Computed values

triclinic Ge5C2F2 (space group P-1, No. 2) by r2SCAN+rVV10 => volume 17.8 Å³/atom
monoclinic Te2S5 (space group C2, No. 5) by r2SCAN+rVV10 => volume 29.3 Å³/atom
KNa3(O2)4 (space group C2/m) by r2SCANh => volume 14.2 Å³/atom
tetragonal InGe2Sb (space group I-42d, No. 122) by r2SCAN+rVV10 => volume 28.9 Å³/atom
K9Co7O16 (space group C2) by r2SCAN+U => volume 15.9 Å³/atom
tetragonal Ba2Fe3CdAs4 (space group P4/nmm, No. 129) by r²SCAN => volume 22.7 Å³/atom
orthorhombic Pt3RhO5 (space group Pnma, No. 62) by r²SCAN => volume 11.5 Å³/atom
hexagonal Nb3N (space group P-6m2, No. 187) by r²SCAN => volume 15.1 Å³/atom
cubic La3Sn (space group Pm-3m, No. 221) by r²SCAN => volume 32.2 Å³/atom [measured: volume 33.65 Å³/atom (diffraction)]
monoclinic HfSbPS6 (space group P2_1/c, No. 14) by r2SCAN+rVV10 => volume 25.0 Å³/atom
In2SbAs (space group P3m1) by r2SCAN+rVV10 => volume 31.4 Å³/atom
monoclinic Zn7Fe22O40 (space group Cm, No. 8) by r2SCAN+U => volume 10.8 Å³/atom